[PBEsol+DMFT] Y2NiZnO6 [R-3]: largest local d moment surviving at long times in the paramagnet = 0.043 μB, maximum equal-time d-shell moment = 1.178 μB
[GGA-PBEsol] As4SnS8 [F-43m], at 4.5 GPa: conduction-band effective mass = 0.29 m₀
[PET-OMAD-S+D3(BJ) (machine-learned potential)] PbHg2BeTe4 [R3m] (remark: without LO-TO splitting): maximum zone-center phonon frequency (no LO-TO splitting) = 453 cm⁻¹
[r²SCAN] N4Ta2TiZr [Pmm2, orthorhombic], biaxially strained by -1% in the (001) plane: maximum distance from Ti to its first-shell neighbors = 2.249 Å, out-of-plane strain normal to (001) = 0.597 %
[r²SCAN] INiO6Rb [P312, trigonal]: calculated minimum direct band gap = 1.677 eV
[HSE] MgCd2ZnTe4 [R3m], -2.25% biaxial strain in the (0001) plane, other dimensions held: calculated minimum direct band gap = 1.837 eV
[r2SCAN+rVV10] WSn3S4Se4 [Pm]: volume = 24.3 Å^3/atom
[MS0] CeFeGa2 [Cmcm] (remark: doubtful: it relaxed to a cell whose proportions differ from the given one's by over 8%): near-Fermi-level density of states (DOS, window half-width ≈ 0.2 eV) = 0.880 states/eV per atom
[PET-MAD-S 1.6 (machine-learned potential)] ZnRh7 [Fm-3m] (remark: without LO-TO splitting): maximum zone-center phonon frequency (no LO-TO splitting) = 256 cm⁻¹
[DFT-LDA] C4H12F4O2Se2Pb2 [P-1], at 4.5 GPa: hole eff. mass (directional harmonic avg.) = 4.499 m₀
[TASK] LaSH [P-6m2], at 12 GPa: hole eff. mass (directional harmonic avg.) = 0.423 m₀
[rVV10] Te6TiVZr [Cm, monoclinic], biaxially strained by +1.6% in the (001) plane: magnetic moment per atom = 0.18 μB/atom
[r²SCAN] BaCo4P8Sr [P4/mmm, tetragonal]: near-Fermi-level density of states (DOS, window half-width ≈ 0.4 eV) = 0.554 states/eV per atom
[r²SCAN] NbSn2 [Fddd, orthorhombic], 3 GPa: lattice parameter a = 5.633 Å, lattice parameter b = 9.808 Å, unit-cell parameter c = 19.04 Å, mass per unit volume = 8.344 g/cm^3, average nearest-neighbor distance ⟨dNN⟩ = 2.869 Å, d_min(Sn–first shell) = 2.846 Å [lab value: NbSn2 (Fddd): a = 5.648, b = 9.86, c = 19.127 Å (diffraction, on the paper's own axes); NbSn2 (Fddd) at ambient pressure: density 8.08 g/cm³]
[r2SCAN+D3(BJ)-ATM] C6Cl2N2S4 [P21/c, monoclinic], 2 GPa: volume = 15.1 Å^3/atom [lab value: C6Cl2N2S4 (P21/c) at ambient pressure: volume 16.90 Å³/atom (293 K, diffraction)]
[MACE-MPA-0 (machine-learned potential)] Nb2GeO6 [C2/c]: GH = 47.23 GPa, E_VRH = 121.2 GPa, VRH Poisson's ratio = 0.283, polycrystalline longitudinal elastic wave velocity vl = 5.636 km/s, S-wave velocity of the polycrystalline material = 3.102 km/s, Debye characteristic temperature from elastic data = 434.2 K
[PET-OMat-S (machine-learned potential)] AgCrTe2 [R-3m, rhombohedral]: min. optical phonon freq. at Γ (imag. as negative) = 46.51 cm⁻¹
[GGA-PBEsol] epsilon-Co [P4132, cubic], biaxially strained by -3.6% in the (001) plane, cell otherwise fixed: near-Fermi-level density of states (DOS, window half-width ≈ 0.4 eV) = 1.023 states/eV per atom, DOS spin polarization near EF = -51.94 %, maximum site-projected spin moment = 1.661 μB, average in-plane stress (tensile positive) = -23.91 GPa [lab value: unstrained Co (P63/mmc): ordered moment 1.72 μB (for Co, 0 K, neutron diffraction)]
[HSE] NiP3Si2 [Cm, monoclinic], Imm2-ordered: calculated band gap = 0.00 eV
[DFT-LDA] AlGa4InN6 [P3, trigonal]: hole eff. mass (directional harmonic avg.) = 0.446 m₀
[PET-MAD-S 1.6 (machine-learned potential)] Be3Cd4S6Se [R3m, rhombohedral] (remark: without LO-TO splitting): maximum zone-center phonon frequency (no LO-TO splitting) = 644 cm⁻¹
[HSE06+BSE] CaHfN2O8 [P-3, trigonal]: electron–hole binding energy of the lowest direct excitonic state = 1.226 eV, first bright exciton energy EX = 4.360 eV, BSE refractive index at 589 nm = 1.935
[HSE] CGe [P63/mmc, hexagonal]: calculated minimum direct band gap = 1.165 eV
[GGA-PBEsol] O9Pb3SrTa2 [P-3m1, trigonal]: formation energy from the elements = -2.23 eV per atom